DFT results

- La2Al2O2Se3S (Pmc21): DFT (PBEsol) (remark: without LO-TO splitting) highest Γ-point phonon frequency 789 cm-1
- delafossite ScCuO$_{2}$ (R$\bar{3}$m), (11$\bar{2}$0) plane strained biaxially by +1.5%, remaining dimensions unchanged: hybrid DFT (HSE06) (remark: without LO-TO splitting) highest Γ-point phonon frequency 668 cm-1
- Ca3Se2Te (P-3m1): PET-OMat-S+D3(BJ) (machine-learned potential) (remark: without LO-TO splitting) highest Γ-point phonon frequency 253 cm-1
- Ag2 Cu1 S4 Sb1 (I$\bar{4}$): DFT (r2SCAN) (remark: without LO-TO splitting) highest Γ-point phonon frequency 330 cm-1
- Hf2ZrGa3 (Cmmm), +2.25% biaxial strain in the (001) plane: MACE-MPA-0 (machine-learned potential) (remark: without LO-TO splitting) highest Γ-point phonon frequency 173 cm-1
- Cs1 F6 Ti1 Tl1 (P312): DFT (r2SCAN) (remark: without LO-TO splitting) highest Γ-point phonon frequency 587 cm-1
- Zr3S2Se4 (R3): r2SCAN+D3(BJ) (remark: without LO-TO splitting) highest Γ-point phonon frequency 306 cm-1
- C1 Rh3 Sc1 (Pm$\bar{3}$m): DFT (PBEsol) (remark: without LO-TO splitting) highest Γ-point phonon frequency 452 cm-1
- Mo1 N5 Nb4 (Amm2): MACE-MPA-0 (machine-learned potential) (remark: without LO-TO splitting) highest Γ-point phonon frequency 557 cm-1
- Bi2 Mg1 Na2 Sr1 (P$\bar{4}$m2): DFT (r2SCAN) (remark: without LO-TO splitting) highest Γ-point phonon frequency 186 cm-1
- As2 In3 N1 (P3m1), +2% isotropic strain within the (10$\bar{1}$0) plane: PET-MAD-S 1.6 (machine-learned potential) (remark: without LO-TO splitting) highest Γ-point phonon frequency 492 cm-1
- 2H-SiC (P6$_{3}$mc), +3.6% shear, axes [11$\bar{2}$0] and [1$\bar{1}$00]: PET-OMAD-S (machine-learned potential) (remark: without LO-TO splitting) highest Γ-point phonon frequency 842 cm-1; vs lab value: unstrained SiC (3-layer polytype, F-43m): highest zone-centre phonon 795 cm⁻¹ (Raman)
- O6 Sn1 Ti1 Zn2 (R3): DFT (r2SCAN) (remark: without LO-TO splitting) highest Γ-point phonon frequency 735 cm-1
- Zr2NbC2N (I4/mmm): DFT (PBEsol) (remark: without LO-TO splitting) highest Γ-point phonon frequency 582 cm-1
- Ag8 F6 S1 (R$\bar{3}$), +1% isotropic strain within the (10$\bar{1}$0) plane: DFT (r2SCAN) (remark: without LO-TO splitting) highest Γ-point phonon frequency 354 cm-1
- smithsonite (ZnCO3) (R-3c), at 3 GPa: DFT (PBEsol) (remark: without LO-TO splitting) highest Γ-point phonon frequency 1416 cm-1; vs lab value: ZnCO3 (R-3c) at ambient pressure: highest zone-centre phonon 1408 cm⁻¹ (powder, Raman)